C₃H (P6₃/mcm, hexagonal) by DFT (r2SCAN) → volume 5.8 Å³ per atom
NaNbN₂ (P6₃/mmc, hexagonal) by r2SCAN+rVV10 → volume 11.9 Å³ per atom
hexagonal GeSb2Te4 (R-3m) by r2SCAN+rVV10 → volume 31.0 Å³ per atom
MgCuGe (Pnma) by r2SCAN+rVV10 → volume 15.8 Å³ per atom
Pt₃In (I4/mmm, tetragonal) by DFT (r2SCAN) → volume 16.3 Å³ per atom [experimental value: Pt3In (Pm-3m): volume = 15.86 Å³/atom (diffraction)]
LiLaO₂ (P4/nmm, tetragonal) by r2SCAN+rVV10 → volume 17.3 Å³ per atom
MgZnTe₂ (P4̄m2, tetragonal) by r2SCAN+rVV10 → volume 30.7 Å³ per atom
Cs₂CdTiSe₄ (Fddd, orthorhombic) by DFT (r2SCAN) → volume 36.6 Å³ per atom
LiSmSiO₄ (I4̄, tetragonal) by DFT (r2SCAN) → volume 11.5 Å³ per atom
Li₂NiN (P6/mmm, hexagonal) by r2SCAN+rVV10 → volume 10.6 Å³ per atom
CdHf2N3 (R-3m) by r2SCAN+rVV10 → volume 14.1 Å³ per atom
AcTe₂Se (Cmcm, orthorhombic), spin-paired calculation by r2SCAN+rVV10 → volume 31.6 Å³ per atom
Ca₂PbMoO₆ (R3, rhombohedral) by DFT (r2SCAN) → volume 13.7 Å³ per atom
NbGeSb (P4/nmm, tetragonal) by DFT (PBEsol) → volume 18.7 Å³ per atom
SrAg₂ (Imma, orthorhombic) by r2SCAN+rVV10 → volume 24.9 Å³ per atom [experimental value: volume = 25.57 Å³/atom (diffraction)]
Sc₂Mg (I4/mmm, tetragonal) by DFT (r2SCAN) → volume 24.1 Å³ per atom
molybdenum dibromide dioxide (MoO₂Br₂) (Cc, monoclinic) by optB86b-vdW → volume 22.5 Å³ per atom
potassium lanthanum fluoride (KLaF₄) (P4/mmm, tetragonal) by DFT (r2SCAN) → volume 17.1 Å³ per atom
PbZn₅P₂Br₆ (Pm, monoclinic) by r2SCAN+rVV10 → volume 27.0 Å³ per atom
SrMg2Cd2 (I4/mmm) by r2SCAN+rVV10 → volume 26.9 Å³ per atom
KLiHfTe₃ (Pnma, orthorhombic) by DFT (r2SCAN) → volume 31.7 Å³ per atom
Li₂ThF₆ (Fm3̄m, cubic) by DFT (r2SCAN) → volume 10.6 Å³ per atom
Cs₂OsO₅ (Pnma, orthorhombic) by DFT (PBEsol) → volume 17.9 Å³ per atom
Zr2NBr2 (P-3m1) by rev-vdW-DF2 → volume 19.6 Å³ per atom